Calculated properties

Task: estimate the HSE06@PBE result for Mg2CdZnO4 (space group P3m1, No. 156) ((11-20)-plane biaxial strain: +1.2%).
Answer: calculated band-gap energy 2.08 eV

Q: What does SevenNet-0 (machine-learned potential) give for Cs2LiGaCl6 (space group Fm-3m, No. 225)?
A: The lowest ω_opt(Γ) (< 0 if imaginary) is 42.87 cm⁻¹.

Task: estimate the DFT-LDA result for CsCl-type CoSi (space group Pm-3m, No. 221).
Answer: formation enthalpy -0.44 eV/atom
Experimentally, CoSi (cubic, P213) has a formation enthalpy of -100.5 kJ/mol.

Q: What does DFT (PBEsol) give for CdZn3S4 (space group Amm2)?
A: The V/N is 21.7 Å³ per atom.

Q: What does DFT (PBEsol) give for GaAlO3 (space group Cm) (-1% biaxial strain in the (010) plane)?
A: The calculated E_g (direct) is 3.134 eV.
Measurements on GaAlO3 (alloy, R-3c) find a band gap of 6.45 eV (film, XPS energy-loss onset).

Q: What does MACE-MPA-0 (machine-learned potential) give for In3GaP4 (space group Amm2, No. 38) (under +3.38% shear between [100] and [010])?
A: The lowest ω_opt(Γ) (< 0 if imaginary) is 58.06 cm⁻¹.

Q: What does DFT (PBE) give for HfTiSi4 (space group Amm2) (-1.5% biaxial strain in the (010) plane)?
A: The density of states N(E) averaged over approximately E_F ± 0.2 eV is 0.246 states/eV per atom, the strain energy E_s is 5.523 meV/atom and the average in-plane stress (tensile positive) is -3.759 GPa.

Q: What does PBE+U give for Mn3BPO7 (space group Cm, No. 8)?
A: The V/N is 12.4 Å³ per atom.

Task: estimate the MACE-MPA-0 (machine-learned potential) result for Nb5P6 (space group P63/mcm, No. 193).
Answer: compression modulus 119 GPa

Q: What does PBE0@PBE give for Al2TaSbO8 (space group Cm)?
A: The calculated band-gap energy is 5.44 eV.

Task: estimate the DFT (PBE) result for BaS2 (space group C2/c, No. 15) (under +4.5% shear between [100] and [010]).
Answer: lowest ω_opt(Γ) (< 0 if imaginary) 64.66 cm⁻¹

Task: estimate the HSEsol result for a free-standing 2D crystal of HfTe2 (remark: doubtful: so small a gap may close between the k-points).
Answer: calculated band-gap energy 0.08 eV

Task: estimate the DFT (PBE) result for SrHg2Si2 (space group Imm2, No. 44).
Answer: V/N 23.9 Å³ per atom

Task: estimate the HSE06 hybrid DFT result for a free-standing 2D crystal of Mo2SeTe3 (uniaxially strained in-plane by -0.5%, normal to a shortest lattice vector) (remark: doubtful).
Answer: E_vac − E_CBM 3.38 eV

Task: estimate the DFT (PBEsol) result for CdNiO2 (space group R-3m, No. 166) (constrained to the MgNiO2 lattice).
Answer: magnetic moment per atom 0.50 μB per atom

Q: What does DFT (PBEsol) give for CoAl3 (space group Pm-3m, No. 221) (uniaxial strain ∥ [111]: +2.4%) (remark: doubtful)?
A: The average Fermi velocity is 5.417 10⁵ m/s.

Q: What does SevenNet-l3i5 (machine-learned potential) give for forsterite (Mg2SiO4)?
A: The V/N is 10.7 Å³ per atom.
Measurements on it find a volume of 10.34 Å³/atom (diffraction).

Task: estimate the r2SCAN meta-GGA result for Sn2Ge5Si (space group R3m).
Answer: unit cell dimension a 4.162 Å, c 40.73 Å, crystal density 5.127 g/cm3 and mean distance to the closest neighbouring atom 2.501 Å

Task: estimate the DFT (PBE) result for Be5S4Te (space group I-4m2, No. 119).
Answer: direction-averaged hole mass m_h (harmonic mean) 0.459 m₀

Task: estimate the DFT (PBE) result for MgCdSe2 (space group R3m, No. 160) ((10-10)-plane biaxial strain: +0.5%).
Answer: calculated band-gap energy 1.22 eV

Q: What does DFT (PBE) give for In2TeS (space group Ima2, No. 46)?
A: The formation enthalpy is -0.34 eV/atom.

Task: estimate the DFT (PBEsol) result for MgZnO2 (space group P-6m2, No. 187) ((10-10)-plane biaxial strain: -0.75%).
Answer: electron effective mass 0.24 m₀

Q: What does r2SCAN meta-GGA give for CdCo2Al2O7 (space group C2/c)?
A: The magnetic moment per atom is 0.00 μB per atom.

Task: estimate the DFT (PBEsol) result for GeSiO4 (space group I41md, No. 109) (uniaxial strain ∥ [001]: +2.25%).
Answer: V/N 8.7 Å³ per atom

Q: What does vdW-DF give for ScGe2SbS5 (space group P3m1, No. 156)?
A: The formation enthalpy is -0.87 eV/atom.

Task: estimate the CHGNet 0.3.0+D3(BJ) (machine-learned potential) result for Hf3ZrSi4S4 (space group I4mm, No. 107) ((100)-plane biaxial strain: +0.8%).
Answer: strain energy E_s 1.835 meV/atom and average in-plane stress (tensile positive) 2.130 GPa

Task: estimate the PET-OMat-S (machine-learned potential) result for Pb6OTe5 (space group C2/m, No. 12).
Answer: V/N 33.7 Å³ per atom

Task: estimate the HSE06@PBE result for In3GaTe2Se2 (space group P3m1, No. 156) (remark: doubtful: a single step from semilocal orbitals may not be sound here).
Answer: calculated E_g (direct) 0.338 eV

Task: estimate the MACE-MPA-0 (machine-learned potential) result for In2NAs (space group P-4m2).
Answer: V/N 21.8 Å³ per atom

Task: estimate the r2SCAN meta-GGA result for cubic Ag2O (under +2.4% shear between [001] and [110]).
Answer: lowest ω_opt(Γ) (< 0 if imaginary) 44.48 cm⁻¹

Task: estimate the Stillinger-Weber (force field) result for Cd2HgSTe2 (space group Imm2, No. 44) (uniaxial strain ∥ [001]: -1.6%).
Answer: V/N 30.5 Å³ per atom

Q: What does r2SCAN meta-GGA give for MnFe4Co2Ni3 (space group P4mm, No. 99) (constrained to the MnFe4Pd2Ni3 lattice)?
A: The density of states N(E) averaged over approximately E_F ± 0.2 eV is 0.743 states/eV per atom, the spin polarization near the Fermi level is -59.43 % and the maximum atom-resolved spin moment is 3.708 μB.